DFT results

Mo2PtRh in Pmm2 by LAK (remark: doubtful: it includes the strain energy of another functional's geometry) → formation energy per atom -0.24 eV/atom
ordered Al0.5Ga0.5N in P3m1, 4 + 4 superlattice by DFT (PBEsol) → orientation-averaged phonon thermal conductivity at room temperature 124.0 W m⁻¹ K⁻¹, phonon thermal conductivity perpendicular to the c-axis at room temperature 158.4 W m⁻¹ K⁻¹, lattice contribution to the c-axis thermal conductivity at room temperature 55.02 W m⁻¹ K⁻¹, isotopically pure lattice thermal conductivity κ_pure at room temperature, averaged over x, y and z 134.7 W m⁻¹ K⁻¹
SnS2 in Pbca, on the lattice of ZrS2 by DFT (r2SCAN) (remark: without LO-TO splitting) → highest phonon wavenumber at q = 0 (without LO–TO splitting) 369 cm⁻¹; vs experimental value: unstrained SnS2 (P-3m1): highest zone-centre phonon = 339 cm⁻¹ (single crystal, room-temperature far-infrared reflectivity)
TiMnCoSn in F-43m, +1.5% biaxial strain in the (001) plane by hybrid DFT (HSE06) (remark: without LO-TO splitting) → highest phonon wavenumber at q = 0 (without LO–TO splitting) 289 cm⁻¹
MgCd in P4/mmm, on the lattice of PdCd by DFT (r2SCAN) → ρph(300 K) in the ab plane 3.540 μΩ cm, ρc (phonon-limited, 300 K) 3.373 μΩ cm, λep 0.224, electronic MFP λe (T = 300 K) 27.73 nm
MgHfN2 in R-3m by PBEsol on HSE06 bands + SOC → direction-averaged μe at room temperature 274.3 cm²/Vs, basal-plane electron mobility at room temperature 281.5 cm²/Vs, μe along c at room temperature 259.9 cm²/Vs, electron mobility along the stress direction at room temperature 259.9 cm²/Vs, mean transverse electron mobility (⊥ to the loading axis, 300 K) 281.5 cm²/Vs, Tr(μh)/3 at room temperature 103.2 cm²/Vs
Cs2PtCl2Br2 in Pmm2, -2% biaxial strain in the (001) plane by DFT (r2SCAN) → lowest ω_opt(Γ) (< 0 if imaginary) 51.33 cm⁻¹, average electronic part of the relative permittivity 2.702, long-wavelength refractive index n∞ averaged over polarisation directions 1.644
ordered PbS0.25Se0.5Te0.25 in R3m by SOGGA11 → formation energy per atom -0.48 eV/atom
MnOsAl in P4/nmm, -1% uniaxial strain along [100] by DFT (r2SCAN) → cell volume per atom 12.5 A^3/atom
SrYAgS2Se in Cmcm by PET-OMAD-S (machine-learned potential) → lowest ω_opt(Γ) (< 0 if imaginary) 35.57 cm⁻¹
ZrNI in P4/nmm by TASK → computed direct band gap 2.530 eV
W7Ag in C2/m by DFT (r2SCAN) → ρ(300 K) 18.5 μΩ cm